Calculated properties

PET-MAD-S 1.6 (machine-learned potential) predicts that a substitutional niobium impurity at the molybdenum site in VMo$_2$CrN$_4$ in #187 (site fraction 1/8) has a substitution energy E$_{sub}$ of -1.2 eV.

optB88-vdW gives a substitutional zirconium impurity at the tantalum site in L12 TaRh$_3$ (site fraction 1/8) a DOS within ~0.4 eV of E$_F$ of 0.662 states/eV per atom.

HISS predicts that the (10-10) surface of IrGa2 in P-62m (6.1 Å film) has a workfunction of 4.9 eV.

Tersoff (force field) gives gallium(III) arsenide in #136 a volume per atom of 24 Å³/atom. Measurements on GaAs (F-43m) find a volume of 22.59 Å³/atom (diffraction).

HSE06 hybrid DFT gives Au2Ga5 in C2/c a computed band-gap energy of 0.0 eV.

HSE06 hybrid DFT gives a substitutional mercury impurity at the zinc site (4-fold site) in Ca$_2$Zn$_3$GaGe$_4$ in #21 (site fraction 1/9) a substitution energy E$_{sub}$ of 0.5 eV.

DFT (PBEsol) gives a substitutional gallium impurity at the zinc site in chalcopyrite zinc tin diarsenide (site fraction 1/8) a computed E$_{gap}$ (HOMO-LUMO) of 0.000 eV.

DFT (PBEsol) gives Hf$_2$VC$_3$ in #139 a DOS within ~0.2 eV of E$_F$ of 0.378 states/eV per atom, an arithmetic mean of the Voigt and Reuss shear moduli of 190.7 GPa, a Young's modulus E in the Hill approximation of 459.3 GPa, a C11 of 502.0 GPa, a C12 of 159.5 GPa and a C13 of 106.5 GPa.

HISS gives Co$_3$PdNi$_2$(110) in #123 (7.1 Å thick) (remark: doubtful: the cells may be in different spin or electronic states, so their differences needn't come from the stated change) a workfunction of 4.3 eV.

optB88-vdW gives W$_6$PdIr in #200 a DOS within ~0.4 eV of E$_F$ of 0.997 states/eV per atom.

rVV10 predicts that a sheet of TiNiSnS3 in P21/m (3 layers) has a workfunction of 4.0 eV.

rMS-RPBEl predicts that NbPdSi(010) in #62 (7.5 Å thick) has a workfunction of 4.2 eV.

HSE06 hybrid DFT predicts that the (100) surface of La3NiCu3 in C2/m (10.0 Å film) has a computed band-gap energy of 0.0 eV.

r2SCAN meta-GGA gives a substitutional titanium impurity at the niobium site in Ta$_2$NbW$_5$ in #115 (site fraction 1/4) an a-axis lattice constant of 4.530 angstrom, a cell parameter along the c axis of 6.419 angstrom, a mean dopant–neighbour distance over the 8 closest atoms of 2.787 angstrom and a relative variation of the volume per atom of -0.336 %.

rVV10 predicts that an atomically thin sheet of Cu$_2$SnCl$_6$ in #146 (1 ML) has an IP of 6.2 eV.

r2SCAN meta-GGA predicts that Pt$_2$Cu$_3$ in #84 has an a-axis lattice constant of 5.837 angstrom and a cell parameter along the c axis of 3.844 angstrom.